First-principles data

PBE+D3(BJ) gives VOF3 (Pnc2) (-0.75% biaxial strain in the (100) plane) (remark: doubtful) an electron effective mass m* of 5.28 m0. DFT (PBE) gives rock-salt LaSb (Fm-3m) (+0.5% biaxial strain in the (001) plane) (remark: doubtful) a mean density of states in a window of roughly ±0.2 eV centred on E_F of 0.134 states/eV per atom. DFT (PBE) gives SnS2 (Fd-3m) (+0.75% biaxial strain in the (001) plane) an electron effective mass m* of 0.46 m0. DFT (PBEsol) predicts that Si has a G_VRH of 61.61 GPa, a Young's modulus E in the Hill approximation of 151.6 GPa, a c11 of 156.4 GPa, a c12 of 62.39 GPa and a c44 of 73.82 GPa. In experiments on it, the shear modulus is 65.97 GPa (298 K), the Young's modulus is 165 GPa, the C11 is 166 GPa (diamond, single crystal, pure), the C12 is 63.9 GPa (diamond, 300 K) and the C44 is 79.59 GPa (diamond cubic, single crystal). rev-vdW-DF2 predicts that WAsBr (P-6m2) has an average volume per atom of 19.9 A^3/atom. r²SCAN+D3(BJ) gives Mo2SeTe3 (P21/m) an average volume per atom of 24.7 A^3/atom. DFT (LDA) predicts that ZnMgTe2 (P3m1) (+2.4% biaxial strain in the (0001) plane, other dimensions held) has a direction-averaged hole mass m_h (harmonic mean) of 0.295 m0, a ΔE vs. the undeformed cell of 10.87 meV/atom and a ⟨σ_∥⟩ (tension positive) of 2.266 GPa. RPBE predicts that AlLaO3 (I4/mcm) (+1% uniaxial strain along [001]) has an average volume per atom of 11.4 A^3/atom. When unstrained AlLaO3 (Pm-3m) is measured, the volume is 11.08 Å³/atom (diffraction). MACE-MPA-0 (machine-learned potential) predicts that PbYPO (P4/mmm) (remark: without LO-TO splitting) has a highest-frequency Γ mode without LO–TO splitting of 272 cm-1. HSEsol predicts that an ultrathin sheet of MoW2Te6 has a calculated E_g^dir of 1.658 eV. DFT (PBE) predicts that B2 AuMg has a mean density of states in a window of roughly ±0.2 eV centred on E_F of 0.289 states/eV per atom and a mean carrier speed at the Fermi energy of 13.36 10⁵ m/s. PET-OMat-S (machine-learned potential) predicts that PdPtMn2 (Pmmm) (remark: doubtful: it relaxed to a cell whose proportions differ from the given one's by over 8%) has a K_0 of 121 GPa.